Calculated properties

[revPBE+D3(BJ)] layered hexagonal AlN: volume = 9.5 Å³/atom [experimental value: AlN (P63mc): volume = 10.43 Å³/atom (diffraction)]
[rVV10] SnGeO2 in P4/nmm, -1.5% biaxial strain in the (001) plane: volume = 16.5 Å³/atom
[PET-OMAD-S+D3(BJ) (machine-learned potential)] Ga2AlAs3 in P3m1, +2.4% biaxial strain in the (0001) plane: volume = 22.9 Å³/atom
[DFT-PBE] tetragonal Sr2RuNbO6 in I4/m, #87, ε_biax = -4.5% in the (001) plane: volume = 12.1 Å³/atom
[DFT-PBEsol] trigonal MnVSb2 in P-3m1, #164: volume = 19.2 Å³/atom
[LAK] trigonal PbSi3C4 in P3m1, #156: volume = 12.4 Å³/atom
[DFT-PBE] trigonal GaAlN2 in P3m1, #156, ε_biax = -2% in the (0001) plane: volume = 10.9 Å³/atom
[DFT-PBEsol] monoclinic PtPd2NiGe4 in Pm, #6, ε_biax = -4.5% in the (001) plane: volume = 14.7 Å³/atom
[vdW-DF-cx] WPtS4 in P2/m: volume = 18.3 Å³/atom
[DFT-PBE] hexagonal TaMoN2 in P-6m2, #187: volume = 10.6 Å³/atom
[DFT-PBE] monoclinic InGaAl2As2Sb2 in Pm, #6, ε_biax = -2.4% in the (001) plane: volume = 27.4 Å³/atom
[PET-OMat-S (machine-learned potential)] cubic NiCd3 in Pm-3m, #221: volume = 18.2 Å³/atom